Computed values

Compound	Symmetry	Case	Theory	Remark	Formation energy [eV per atom]	lab value
AgCuAlInTe4	I-4	-	DFT-HSE06	-	-0.45	-
cubic Fe6GaGe	Fm-3m	-	DFT-r2SCAN	-	-0.11	-
AgInTe2	I-42d	-	revTPSS	doubtful: it includes the strain energy of another functional's geometry	-0.18	formation enthalpy = -115 kJ/mol, or -0.298 eV per atom (at 298 K, by electromotive force measurements)
CsKScInO4	P-1	-	TPSS	doubtful: it includes the strain energy of another functional's geometry	-2.08	-
trigonal Ba3Nb2O9Ti	P-3m1	-	DFT-PBEsol	-	-3.11	-
tetragonal ordered FeNi6Al0.5Ga0.5	I4/mmm	-	DFT-PBEsol	-	-0.23	-
monoclinic Cl6Mg2Mn	C2/m	atomically thin sheet, thickness 1 layer	vdW-DF-C09	doubtful: it includes the strain energy of another functional's geometry	-1.81	-
Mg2Sc4Sn3Si	Amm2	-	DFT-r2SCAN	-	-0.58	-